{"formula": "PdAl2", "sg": "Fm-3m, no. 225", "case": "Ru_Pd, 1 in 16", "xc": "hybrid DFT (HSE06)", "remark": "doubtful: it includes the strain energy of another functional's geometry", "ΔE_sub [eV]": 1.10}
{"formula": "yttrium niobate (YNbO4)", "sg": "I4_1/amd, no. 141", "xc": "SevenNet-0 (machine-learned potential)", "V/N [A^3/atom]": 15.2, "experiment": "YNbO4 (C2/c): volume = 12.36 Å³/atom (diffraction)"}
{"formula": "Fe2Pt2Ni5", "case": "thin film exposing the (100) face, about 12 Å thick (on the ordered crystal's own axes), with Mn for the outermost Ni", "xc": "DFT-PBEsol", "net magnetic moment μ [μB/atom]": 1.64}
{"formula": "Cr3W3Os2S8", "sg": "P1, no. 1", "xc": "DFT-PBEsol", "density of states N(E) averaged over approximately EF ± 0.4 eV [states/eV per atom]": 0.448, "isotropic shear modulus μ (Hill approximation) [GPa]": 86.49, "VRH-averaged elastic modulus E [GPa]": 223.9, "ω_max(Γ) of the simulation cell [1/cm]": 505.6, "formation energy referenced to the P-1 phases of W3OsS4 and Cr3OsS4 [meV atom⁻¹]": 6.369, "isotropic Poisson ratio (VRH)": 0.294}
{"formula": "(0 1 0) YGe2NbO6 surface", "sg": "Amm2, no. 38", "case": "9.3 Å film", "xc": "SOGGA", "CBM depth below vacuum [eV]": 3.43}
{"formula": "(0 0 1) Rh4InSn6 surface", "sg": "I-42m, no. 121", "case": "14.5 Å film", "xc": "DFT (r2SCAN)", "surface formation energy [J/m²]": 0.99}
{"formula": "TiAl3-type Pd3In", "sg": "I4/mmm", "case": "Sn substituting for In, 1 in 8", "xc": "hybrid DFT (HSE06)", "remark": "doubtful: the average over energy may be far from the value at the Fermi level itself, and can even change the other way", "density of states N(E) averaged over approximately EF ± 0.4 eV [states/eV per atom]": 0.283}
{"formula": "TaV2Ni", "sg": "Ama2, no. 40", "xc": "hybrid DFT (HSE06)", "theoretical energy band gap [eV]": 0.00}
{"formula": "BaZn2Sb2", "case": "thin film exposing the (100) face, about 13 Å thick (on the ordered crystal's own axes), with Cd for the outermost Zn", "xc": "SOGGA", "vacuum work function [eV]": 3.77}
{"formula": "orthorhombic LaGaO3", "sg": "Pnma", "case": "Cd substituting for Ga, 1 in 8", "xc": "r2SCAN+rVV10", "ΔE_sub [eV]": 4.76}
{"formula": "ordered K0.8Na0.2At", "sg": "R-3m, no. 166", "case": "Se_At (site 2 of 3), 1 in 15", "xc": "HSEsol", "theoretical maximum gap around the Fermi energy [eV]": 1.989, "theoretical E_LUMO − E_HOMO [eV]": 1.444, "cell spin magnetic moment [μ_B]": 1, "max. atomic spin moment ms [μ_B]": 0.508}
{"formula": "zirconium germanate (ZrGeO4)", "sg": "C2/c, no. 15", "case": "Mn_Zr, 1 in 4", "xc": "hybrid DFT (HSE06)", "remark": "doubtful: it includes the strain energy of another functional's geometry", "ΔE_sub [eV]": 8.63}
{"formula": "TaMoTe4", "case": "Sb_Te (site 2 of 4) in a sheet, 1 in 24", "xc": "DFT (r2SCAN)", "a [Å]": 3.383, "lattice parameter b [Å]": 6.507, "thickness between the outermost atoms [Å]": 4.372, "avg. dopant–NN distance (3 neighbors) [Å]": 2.853, "relative change in area per atom [%]": -0.259}
{"formula": "Mg2Pd3Sb", "case": "thin film exposing the (11-20) face, about 9 Å thick (on the ordered crystal's own axes), with Cd for the outermost Mg", "xc": "DFT-PBEsol", "vacuum work function [eV]": 4.48}
{"formula": "BaPtPd2Ga4", "sg": "R-3m, no. 166", "case": "In_Ga (13-fold site), 1 in 16", "xc": "GAM", "density of states N(E) averaged over approximately EF ± 0.4 eV [states/eV per atom]": 0.428}
{"formula": "Ca5Mg", "sg": "P-62m, no. 189", "case": "neutral V_Ca (next to 9 Ca and 3 Mg), 36-atom cell, Mg-rich", "xc": "DFT-PBEsol", "formation enthalpy [eV]": 0.90}
{"formula": "CuGePSe", "sg": "R3m, no. 160", "case": "Bi_Se, 1 in 13", "xc": "SevenNet-0 (machine-learned potential)", "ΔE_sub [eV]": 1.12}
{"formula": "(1 0 0) SrScP surface", "sg": "P4/nmm, no. 129", "case": "22.9 Å film", "xc": "DFT (r2SCAN)", "average nearest-neighbor distance [Å]": 2.835, "vertical distance between the film's topmost and bottommost nuclei [Å]": 21.50, "minimum distance between any two atoms [Å]": 2.562}
{"formula": "AgCuInGaSe4", "sg": "I-4, no. 82", "case": "Pb_Cu, 1 in 4", "xc": "SG4", "ΔE_sub [eV]": 1.17}
{"formula": "(1 0 1) V2MoO6 surface", "sg": "P4_2/mnm, no. 136", "case": "8.1 Å film", "xc": "HISS", "remark": "doubtful: it includes the strain energy of another functional's geometry", "surface formation energy [J/m²]": 0.63}
{"formula": "In5Al2PAs6", "sg": "Imm2", "case": "neutral As interstitial, 28-atom cell, from the pure elements", "xc": "hybrid DFT (HSE06)", "remark": "doubtful: it includes the strain energy of another functional's geometry", "formation enthalpy [eV]": 3.08}
{"formula": "Ga3N2P", "sg": "R3, no. 146", "case": "neutral O_i, 24-atom cell", "xc": "DFT (r2SCAN)", "displacement d_max of the most displaced host atom [Å]": 0.463}
{"formula": "AgInSSe", "sg": "I212121", "xc": "DFT-PBEsol", "theoretical E_LUMO − E_HOMO [eV]": 0.071}
{"formula": "beta-NaFeO2-type lithium indium sulfide", "xc": "DFT (r2SCAN)", "theoretical maximum gap around the Fermi energy [eV]": 2.761, "theoretical E_LUMO − E_HOMO [eV]": 2.761, "experiment": "band gap = 3.72 eV (orthorhombic wurtzite-type (beta-NaFeO2 type), single crystal, 80 K, optical absorption edge)"}